{"compound": "Cs₃SbO₄", "space_group": "Imm2, #44", "method": "DFT-PBEsol", "theoretical VBM–CBM gap [eV]": 2.8}
{"compound": "Ba₅Sb₂OTe", "space_group": "P4/mmm, #123", "method": "DFT-r2SCAN", "V/N [Å3/atom]": 39}
{"compound": "BaMn2F6", "space_group": "P-31m", "method": "DFT-PBEsol", "formation energy [eV per atom]": -2.8}
{"compound": "ZrV₂SiC₄", "space_group": "P3m1, #156", "system": "lattice parameters set to ZrMo₂SiC₄ values", "method": "DFT-HSE06", "theoretical VBM–CBM gap [eV]": 0.0}
{"compound": "LaYbH2O4", "space_group": "Pm", "system": "-0.8% biaxial strain in the (100) plane", "method": "DFT-HSE06", "remark": "4f levels left out", "theoretical minimum direct band gap [eV]": 5.558, "median photon energy hν for optical transitions [eV]": 11.86, "strain energy [meV/atom]": 1.042, "average in-plane normal stress (+ tensile, − compressive) [GPa]": -1.526}
{"compound": "NaGaCl3Br", "space_group": "P1", "method": "PBEsol+D3(BJ)", "remark": "doubtful: it includes the strain energy of another functional's geometry", "formation energy [eV per atom]": -1.4}
{"compound": "CdNbF6", "space_group": "Fm-3m", "method": "DFT-PBEsol", "G_VRH [GPa]": 21.00, "Young's modulus (Voigt–Reuss–Hill average) [GPa]": 57.56, "elastic stiffness constant C11 [GPa]": 164.9, "elastic stiffness constant C12 [GPa]": 28.34, "elastic stiffness constant C44 [GPa]": 6.80, "Hill-averaged Poisson ratio": 0.370}
{"compound": "GaAl₄As₅", "space_group": "I-4m2, #119", "system": "ε_[110] = +2%, uniaxial", "method": "vdW-DF", "average electron effective mass [mₑ]": 0.17}
{"compound": "scheelite-type SrWO₄", "system": "ε_[110] = +3%, uniaxial", "method": "DFT-PBEsol", "strain energy [meV/atom]": 3.316, "stress along the uniaxial loading direction (positive for tension) [GPa]": 2.465}
{"compound": "Pt₄Ag₃", "space_group": "R3, #146", "method": "DFT (LDA)", "remark": "doubtful: it includes the strain energy of another functional's geometry", "formation energy [eV per atom]": 0.0}
{"compound": "Mo4ZrN4", "space_group": "I4/m", "method": "DFT-r2SCAN", "theoretical VBM–CBM gap [eV]": 0.0}
{"compound": "Ge₂S₂SeTe", "space_group": "Cm, #8", "system": "external pressure of 1 GPa", "method": "mBEEF", "theoretical VBM–CBM gap [eV]": 0.0}
{"compound": "LiPbCoH6", "space_group": "P3m1", "method": "MGGAC", "average electron effective mass [mₑ]": 1.05}
{"compound": "UCo₄Pb", "space_group": "F-43m, #216", "method": "DFT-HSE06", "V/N [Å3/atom]": 14}
{"compound": "RuCo₃Al₄", "space_group": "P4/mmm, #123", "method": "SCAN", "remark": "doubtful: it includes the strain energy of another functional's geometry", "formation energy [eV per atom]": -0.7}
{"compound": "MnB2SiO6", "space_group": "R-3", "method": "DFT-PBEsol", "V/N [Å3/atom]": 9}
{"compound": "Hg₄Cu₃", "space_group": "I4/mmm, #139", "method": "PET-MAD-S 1.6 (machine-learned potential)", "remark": "without LO-TO splitting", "top zone-centre optical mode [cm^-1]": 184}
{"compound": "MnCo₃Pt₂Ni₂", "space_group": "P-4m2, #115", "system": "external pressure of 4 GPa", "method": "DFT-HSE06", "magnetic moment per atom [μ_B/atom]": 1.5}
{"compound": "Pd₃Ni₃GeSi₅", "space_group": "P4mm, #99", "system": "ε_[110] = -1.2%, uniaxial", "method": "SevenNet-l3i5 (machine-learned potential)", "remark": "doubtful: it relaxed to a cell whose proportions differ from the given one's by over 8%", "strain energy [meV/atom]": 1.042, "stress along the uniaxial loading direction (positive for tension) [GPa]": -2.136}
{"compound": "Cu₄HfZrSe₆", "space_group": "Pm, #6", "system": "ε_[010] = -1.6%, uniaxial", "method": "r2SCAN+D3(BJ)", "lattice parameter along the a axis [Å]": 7.001, "b lattice parameter [Å]": 3.696, "unit cell dimension c [Å]": 9.981, "density ρ [g/cm³]": 6.525, "average nearest-neighbor distance [Å]": 2.461, "shortest bond length from Se to its first coordination sphere [Å]": 2.440}
{"compound": "NdBiSbO₄Br", "space_group": "I4/mmm, #139", "method": "v2-sregTM", "magnetic moment per atom [μ_B/atom]": 0.4}
{"compound": "Ti2W2AgCu5", "space_group": "P4mm", "method": "WC", "remark": "doubtful: it includes the strain energy of another functional's geometry", "formation energy [eV per atom]": 0.1}
{"compound": "Cr₂NiAu", "space_group": "P4/mmm, #123", "method": "DFT-r2SCAN", "electronic density of states near the Fermi level (within about 0.4 eV) [states/eV per atom]": 1.184, "largest atomic spin magnetic moment [μ_B]": 3.407}
{"compound": "In₂S₃", "space_group": "Cc, #9", "system": "-4.5% [010] uniaxial strain, lateral dimensions fixed", "method": "PBEsol+D3", "average electron effective mass [mₑ]": 0.21}
{"compound": "VCo₃", "space_group": "P6₃/mmc, #194", "system": "-1% biaxial strain parallel to (10-10)", "method": "DFT-PBEsol", "electronic density of states near the Fermi level (within about 0.4 eV) [states/eV per atom]": 0.990, "strain energy [meV/atom]": 3.830, "average in-plane normal stress (+ tensile, − compressive) [GPa]": -6.015}
{"compound": "BaSrSc₄O₈", "space_group": "F-43m, #216", "method": "evGW0@r2SCAN", "theoretical minimum direct band gap [eV]": 6.130}
{"compound": "Al₃Ga", "space_group": "Pm-3m, #221", "method": "HISS", "V/N [Å3/atom]": 16}
{"compound": "C₂I₄O₂Pt₂", "space_group": "C2/c, #15", "method": "DFT-r2SCAN", "remark": "doubtful", "average electron effective mass [mₑ]": 1.95}
{"compound": "InS", "space_group": "Pnnm, #58", "method": "DFT-HSE06", "theoretical minimum direct band gap [eV]": 2.676, "hole effective mass m_h* harmonically averaged over directions [mₑ]": 0.684, "measured": "smallest direct gap 2.45 eV (single crystal, 290 K, electroreflectance)"}
{"compound": "Cr₆In₆P₂N", "space_group": "C2/m, #12", "method": "DFT-r2SCAN", "density ρ [g/cm³]": 6.472, "average nearest-neighbor distance [Å]": 2.414, "lattice parameter along the a axis [Å]": 5.768, "b lattice parameter [Å]": 10.01, "unit cell dimension c [Å]": 9.770, "∠(a, c) of the conventional cell [deg]": 101.5}
{"compound": "PbTa₂O₆", "space_group": "P-31m, #162", "method": "DFT-PBEsol", "lowest zone-center optical phonon frequency (negative if imaginary) [cm^-1]": 22.56}
{"compound": "CdHgZn₂S₄", "space_group": "Ama2, #40", "method": "DFT-PBEsol", "formation energy [eV per atom]": -0.6}